compound	symmetry	system	method	remark	result	experiment
TiNbMoZn	P4mm	(1 1 0) surface, 6.9-Å-thick slab	r2SCAN meta-GGA	-	surface energy per unit area 2.23 J m⁻²	-
Pt<sub>2</sub>ZnSi<sub>2</sub>	C2/m	Ge<sub>Si</sub> center, 12.5% Ge doping	r2SCAN+SOC	-	density of states within about 0.4 eV of the Fermi energy 0.257 states/eV per atom	-
MgIrGe	P4/nmm	-	HSE03	-	density of states within about 0.2 eV of the Fermi energy 0.361 states/eV per atom	-
In2O3	C2/m	-	HSE06@PBE	-	computed bandgap 2.45 eV	In2O3 (cubic, Ia-3): band gap 2.6 eV (indirect, forbidden)
SrNbNO<sub>2</sub>	I4cm	(1 0 0) surface, 8.3-Å-thick slab	HSE06 hybrid DFT	-	electron affinity χ 2.48 eV	-
Hf<sub>2</sub>Zr<sub>2</sub>MoC<sub>5</sub>	R3m	V<sub>C</sub><sup>×</sup> center (site 4 of 5), supercell size: 30 atoms, reference: pure elements	MS-B86bl	doubtful: it includes the strain energy of another functional's geometry	defect formation energy -0.66 eV	-
SrV<sub>3</sub>O<sub>8</sub>	C2/m	(1 1 0) surface, 9.3-Å-thick slab	SOGGA	-	maximum local spin moment 0.834 μ_B	-
Nb2TeSeS2	Pm	-	DFT-LDA	doubtful: it includes the strain energy of another functional's geometry	formation energy per atom -0.91 eV/atom	-
Y6FeTe2	P-62m	Se substituting for Te, 1 in 6	DFT (PBEsol)	-	density of states within about 0.4 eV of the Fermi energy 1.044 states/eV per atom; spin polarization P close to the Fermi level -0.43 %; net spin magnetization integrated over the cell 1.256 μ_B; maximum local spin moment 1.005 μ_B	-
Cd<sub>3</sub>ZnS<sub>2</sub>Te<sub>2</sub>	P3m1	(11-20) surface, 10.7-Å-thick slab	r2SCAN meta-GGA	-	computed E<sub>g</sub>^dir 1.750 eV	-
Ir	P63/mmc	-	DFT (PBEsol)	-	volume per atom 14.1 Å³/atom	Ir (Fm-3m): volume 14.15 Å³/atom (diffraction)
Hf<sub>2</sub>TiPt<sub>2</sub>NiAl<sub>3</sub>	Amm2	-	r2SCAN meta-GGA	-	formation energy per atom -0.92 eV/atom	-
Co<sub>7</sub>NiB<sub>8</sub>	Pm	V<sub>Co</sub><sup>×</sup> center (site 6 of 7), supercell of 32 atoms	HSEsol	-	density of states within about 0.4 eV of the Fermi energy 0.209 states/eV per atom	-
NbWPd<sub>2</sub>Si<sub>2</sub>	P2<sub>1</sub>/m	(0 1 0) surface, 5.5-Å-thick slab	r2SCAN+SOC	-	electron work function 4.57 eV	-
CaCuBi	P-62m	(10-10) surface, 6.2-Å-thick slab	HSE06 hybrid DFT	doubtful	computed E<sub>g</sub>^dir 0.296 eV	-
Ag<sub>3</sub>TeSe<sub>3</sub>Br	R3m	P<sub>Se</sub> center, 1 of 12 replaced	HSE06 hybrid DFT	-	lattice parameter a 8.173 Å; length of lattice vector c 11.96 Å; mean dopant–neighbour distance over the 4 closest atoms 2.466 Å; per-atom volume change ΔV/V<sub>0</sub> -1.327 %	-
bcc vanadium	-	(0 0 1) surface, 5.9-Å-thick slab	r2SCAN+rVV10	doubtful	electron work function 3.89 eV	V (Im-3m): work function 4.12 eV (thermionic)
BaGa<sub>3</sub>Al<sub>4</sub>	P4/mmm	V<sub>Ga</sub><sup>×</sup> center (8-fold site), supercell size: 32 atoms, reference: pure elements	r2SCAN meta-GGA	doubtful	defect formation energy 0.67 eV	-
PdAu<sub>7</sub>	Fm-3m	-	EAM (force field)	-	Hill shear modulus 30.50 GPa; aggregate Young's modulus Y (VRH) 86.37 GPa; elastic constant C<sub>11</sub> 192.4 GPa; elastic constant C<sub>12</sub> 159.9 GPa; elastic constant C<sub>44</sub> 46.44 GPa; Poisson's ratio (Voigt–Reuss–Hill average) 0.416	-
Ti<sub>5</sub>Co<sub>6</sub>Ni	Immm	(0 0 1) surface, 5.9-Å-thick slab	EAM (force field)	-	surface energy per unit area 1.74 J m⁻²	-
Co<sub>2</sub>Ni<sub>3</sub>Cu<sub>2</sub>	I4mm	-	SOGGA	-	density of states within about 0.2 eV of the Fermi energy 0.869 states/eV per atom; spin polarization P close to the Fermi level -62.10 %; maximum local spin moment 1.678 μ_B	-
SrMgAu	Pnma	-	PET-OMat-S (machine-learned potential)	-	formation energy per atom -0.63 eV/atom	-
pyrophyllite dehydroxylate (Al<sub>2</sub>Si<sub>4</sub>O<sub>11</sub>)	-	-	HSEsol	-	computed bandgap 6.05 eV	-
La2PdCu3As4	C222	-	OFR2	-	density of states within about 0.4 eV of the Fermi energy 0.320 states/eV per atom	-
MgAgInSe<sub>3</sub>	Cm	-	r2SCAN meta-GGA	-	effective mass of electrons 0.13 mₑ	-
Ti4FePd3	P4/mmm	(110) surface, 4.0 Å film	r2SCAN meta-GGA	doubtful	total magnetic moment per atom 0.26 μ_B/atom	-
FeAuZn	P4/nmm	(101) surface, 11.3 Å film	DFT (PBEsol)	doubtful	spin polarization P close to the Fermi level -23.56 %	-
MgBeSe<sub>2</sub>	P3m1	(11-20) surface, 9.7-Å-thick slab	r2SCAN meta-GGA	-	surface energy per unit area 0.33 J m⁻²	-
Ti<sub>6</sub>RuCo<sub>3</sub>Cu<sub>2</sub>	P4mm	Ag<sub>Ru</sub> center, 1 of 4 replaced	vdW-DF2	doubtful	net spin magnetization integrated over the cell 1.919 μ_B	-
Mg<sub>2</sub>Pd<sub>5</sub>PtB	I4mm	-	optB86b-vdW	-	density of states within about 0.4 eV of the Fermi energy 0.516 states/eV per atom	-
TiCo<sub>2</sub>Al<sub>2</sub>	R3m	(11-20) surface, 6.9-Å-thick slab	EAM (force field)	doubtful: the cells may differ in a second way, such as a distortion that only some of them made, so their differences needn't come from the stated change	surface energy per unit area 1.46 J m⁻²	-
InAlSe<sub>3</sub>	-	V<sub>Se</sub><sup>×</sup> center (next to 1 Al) in a sheet, supercell of 45 atoms	BLYP	doubtful	ionization potential (IP) 5.85 eV	-